r2SCAN predicts that W2CoAg (Pmm2) (at 6 GPa) has an electronic density of states near the Fermi level (within about 0.2 eV) of 0.750 states/eV per atom and a Fermi-surface average of vF of 3.468 10⁵ m/s.
HSE06 gives InNiZrLi (P4/nmm) an electronic density of states near the Fermi level (within about 0.2 eV) of 0.307 states/eV per atom.
MS-B86bl predicts that MoWNbS6 (P3m1) has an electronic density of states near the Fermi level (within about 0.2 eV) of 0.285 states/eV per atom.
PBEsol predicts that PdMn5 (Amm2) (on the lattice of Mn5Co) has an electronic density of states near the Fermi level (within about 0.2 eV) of 1.131 states/eV per atom.
rVV10 gives 1T-niobium diselenide (-1.2% uniaxial strain along [11-20]) an electronic density of states near the Fermi level (within about 0.2 eV) of 0.622 states/eV per atom, a Fermi-surface average of vF of 4.450 10⁵ m/s, an E_strained − E_unstrained of 1.040 meV per atom and a uniaxial stress (+ tensile, − compressive) of -1.334 GPa.
r2SCAN gives PbGaPt2Mg4 (P-6m2) (on the lattice of Mg4Pt2GaGe) an electronic density of states near the Fermi level (within about 0.2 eV) of 0.147 states/eV per atom.
HSE06 predicts that Zr2InN (P63/mmc) (+6.75% shear strain between [0001] and [1-100]) has an electronic density of states near the Fermi level (within about 0.2 eV) of 0.337 states/eV per atom, an E_strained − E_unstrained of 23.19 meV per atom and a shear stress of 6.149 GPa.
HSE03 gives simple hexagonal tin an electronic density of states near the Fermi level (within about 0.2 eV) of 0.462 states/eV per atom and a Fermi-surface average of vF of 14.97 10⁵ m/s.
r2SCAN+rVV10 gives Pt7Zr (Fm-3m) an electronic density of states near the Fermi level (within about 0.2 eV) of 0.967 states/eV per atom.
HSEsol predicts that W2TiTa (Fm-3m) has an electronic density of states near the Fermi level (within about 0.2 eV) of 0.934 states/eV per atom and a Fermi-surface average of vF of 6.752 10⁵ m/s.
HSE06 predicts that CsCl-type lead selenide (at 6 GPa) has an electronic density of states near the Fermi level (within about 0.2 eV) of 0.266 states/eV per atom and a Fermi-surface average of vF of 6.708 10⁵ m/s.
PBEsol predicts that lithium (Im-3m) has an electronic density of states near the Fermi level (within about 0.2 eV) of 0.484 states/eV per atom, a Fermi-surface average of vF of 8.314 10⁵ m/s, an arithmetic mean of the Voigt and Reuss shear moduli of 4.17 GPa, a Young's modulus E in the Hill approximation of 11.34 GPa, a second-order elastic constant C11 of 14.40 GPa and a second-order elastic constant C12 of 12.97 GPa. Measurements on it find a shear modulus of 4.2 GPa (β (bcc, A2)), a Young's modulus of 11.5 GPa (bcc), a C11 of 13.3 GPa (298 K, EBSD-coupled nanoindentation) and a C12 of 11.44 GPa (bcc, single crystal, 298 K).